First-principles data

Crystal	Symmetry	Case	Method	Remark	Result	experimental value
PtCuTe₄	No. 10	-	r2SCAN+D3(BJ)-ATM	-	cell volume per atom 24.4 Å³/atom	-
ordered Sn₀.₈Ge₀.₂Se	No. 166	-	PBEsol	-	elastic modulus C44 54.23 GPa; polycrystalline Poisson's ratio ν (Hill average) 0.255; polycrystalline P-wave velocity 4.074 km s⁻¹; polycrystalline shear wave velocity 2.336 km s⁻¹; Debye characteristic temperature from elastic data 263.1 K	-
L12 Fe₃Ge	-	-3% uniaxial deformation along [111], cell otherwise fixed	r2SCAN+SOC	-	mean density of states in a window of roughly ±0.2 eV centred on EF 0.411 states/eV per atom; highest spin moment of any atom 2.656 μB; largest magnitude of the atomic orbital moment μL 0.050 μB	unstrained Fe3Ge (Pm-3m): ordered moment 2.2 μB (for Fe, by magnetisation measurements)
ordered BiSe₀.₅S₀.₅	No. 160	-	MACE-MPA-0 (machine-learned potential)	without LO-TO splitting	highest-frequency Γ mode without LO–TO splitting 126 cm-1	-
Na₂ScBO₄	No. 82	-	PBEsol	-	elastic modulus C13 70.07 GPa; elastic modulus C33 81.95 GPa; elastic modulus C44 51.46 GPa; polycrystalline Poisson's ratio ν (Hill average) 0.318; polycrystalline P-wave velocity 6.590 km s⁻¹; polycrystalline shear wave velocity 3.408 km s⁻¹	-
YCuTe₂	No. 10	-	GW (G0W0 from r2SCAN)	-	computed band-gap energy 0.73 eV	YCuTe2 (low-temperature trigonal, P-3m1): band gap 0.6 eV (ceramic)
rhombohedral double perovskite La₂MnNiO₆	-	-	r2SCAN	without LO-TO splitting	highest-frequency Γ mode without LO–TO splitting 662 cm-1	-
FeCo2Al4	I4/mmm	-	r2SCAN	doubtful	mean density of states in a window of roughly ±0.2 eV centred on EF 0.222 states/eV per atom; spin polarization ratio near the Fermi energy -39.67 %; polycrystalline shear modulus in the Voigt-Reuss-Hill approximation 102.5 GPa; aggregate Young's modulus Y (VRH) 244.2 GPa; elastic modulus C11 254.6 GPa; elastic modulus C12 69.09 GPa	-
Ru₃As₇P₅	No. 1	-	r2SCAN	-	cell volume per atom 17.6 Å³/atom	-
ScZrPSe	R3m	-	r2SCAN	doubtful	ρ(300 K) 48.7 micro-ohm cm	-
Nb₄WCr	No. 123	-	PBEsol+DMFT	-	largest screened d-shell local moment in the paramagnetic phase 0.451 μB; maximum instantaneous local moment of a d shell 2.007 μB; mass enhancement factor 1.201	-
cobalt digermanide	No. 64	+0.75% biaxial strain parallel to (001)	r2SCAN	-	cell volume per atom 14.3 Å³/atom	-
Hf₂Pd	No. 139	-	r2SCAN	-	elastic modulus C13 123.9 GPa; elastic modulus C33 164.2 GPa; elastic modulus C44 73.86 GPa; polycrystalline Poisson's ratio ν (Hill average) 0.324; polycrystalline P-wave velocity 4.086 km s⁻¹; polycrystalline shear wave velocity 2.086 km s⁻¹	-
stannite-type copper cadmium tin sulfide	-	-	HSE06	-	computed band-gap energy 1.19 eV	band gap 1.38 eV (tetragonal)
Sr₂As₂O₂Te₂Se	No. 12	-	r2SCAN	-	cell volume per atom 24.3 Å³/atom	-
Ta₂Nb₂CN	No. 156	-1% biaxial strain parallel to (0001)	PBEsol	-	softest optical mode frequency at q = 0 (negative if unstable) 74.74 cm-1	-
ZrAgCu4	F-43m	-	PET-OMat-S (machine-learned potential)	without LO-TO splitting	highest-frequency Γ mode without LO–TO splitting 318 cm-1	-
Rb2ZnGeSe4	I-42m	-2% biaxial strain in the (100) plane	PBEsol	-	softest optical mode frequency at q = 0 (negative if unstable) 49.58 cm-1; ⟨ε∞⟩ 5.857; directionally averaged long-wavelength refractive index 2.420	-
In₄SiGeS₂Te₄	No. 38	-	r2SCAN	doubtful: it includes the strain energy of another functional's geometry	energy relative to the composition-weighted average of In₂GeSTe₂ and In₂SiSTe₂ in their I4mm forms 13.66 meV/atom	-
Rb2Ag2TiSe4	C222	-	DD-RSH-CAM+SOC	-	computed band-gap energy 2.85 eV	-
AlB2-type HfB2	P6/mmm	+2% uniaxial strain along [1-100], other dimensions held	SOGGA	without LO-TO splitting	highest-frequency Γ mode without LO–TO splitting 822 cm-1	-
CaLa2Zn3	P4/mmm	-	r2SCAN	-	enthalpy of formation -0.30 eV/atom	-
Ti₃Ni₂Ga	No. 123	-	AM05+SOC	-	mean density of states in a window of roughly ±0.2 eV centred on EF 1.094 states/eV per atom	-
RaCd₂P₂	No. 164	-	AM05+SOC	-	conduction-band effective mass 0.06 m_0	-